When CdTe (F-43m) is measured, the volume is 34.01 Å³/atom (diffraction). When wurtzite cadmium telluride is calculated with LDA, the volume is 33 Å³ per atom.
We ran GGA-PBEsol on Pb<sub>4</sub>GeSe<sub>3</sub>Te<sub>2</sub> (R-3m, no. 166) (remark: doubtful: the gap is so narrow that the bands may be inverted) and found that its hole mass (harmonic mean over directions) is 0.096 m_e.
When Co<sub>6</sub>NiSn<sub>2</sub>Si<sub>2</sub> (P3m1, no. 156) (on the lattice of Co6NiGe2Si2) is calculated with GGA-PBEsol, the net magnetic moment is 0.1 μB per atom.
When NbHfPt<sub>2</sub>Te<sub>8</sub> (C2/m, no. 12) is calculated with rVV10 (remark: without LO-TO splitting), the highest zone-center phonon frequency is 198 cm⁻¹.
We ran LDA on Cu<sub>2</sub>Ge (Fm-3m, no. 225) and found that its density of states within about 0.2 eV of the Fermi level is 0.365 states/eV per atom and its mean Fermi velocity is 10.74 10⁵ m/s.
When TaV<sub>2</sub>S<sub>4</sub>Se<sub>2</sub> (P3m1, no. 156) is calculated with r²SCAN-L (remark: doubtful: it includes the strain energy of another functional's geometry), the formation energy is -0.9 eV per atom.
When Sc<sub>2</sub>MnCdC (P4/mmm, no. 123) is calculated with LDA (remark: not the ground state; doubtful), the density of states within about 0.2 eV of the Fermi level is 0.662 states/eV per atom, the shear modulus (Hill average) is 84.72 GPa, the Young's modulus (Hill average) is 212.1 GPa, the elastic constant C11 is 284.4 GPa, the elastic constant C12 is 24.10 GPa and the elastic constant C13 is 77.24 GPa.
We ran r²SCAN on Zn<sub>7</sub>CuO<sub>8</sub> (P4/mmm, no. 123) and found that its formation energy is -1.4 eV per atom.
We ran r²SCAN on Na2MgZrSeS3 (P1) and found that its mean electron effective mass is 0.57 electron masses.
When V<sub>2</sub>CoAl (Immm, no. 71) is calculated with PET-OMat-S (machine-learned potential), the formation energy is -0.3 eV per atom.
When Fe<sub>5</sub>Al<sub>3</sub> (Im-3m, no. 229) (+2% biaxial strain in the (001) plane, other dimensions held) is calculated with PBEsol+SOC, the density of states within about 0.2 eV of the Fermi level is 1.072 states/eV per atom, the largest spin moment on one atom is 2.198 μB and the largest orbital moment on one atom, in size is 0.049 μB.
We ran PET-MAD-S 1.6+D3(BJ) (machine-learned potential) on Li<sub>5</sub>HF<sub>4</sub> (R-3m, no. 166) (+4.5% biaxial strain in the (0001) plane) and found that its energy relative to the unstrained cell is 14.94 meV/atom and its mean in-plane stress, positive in tension is 6.302 GPa.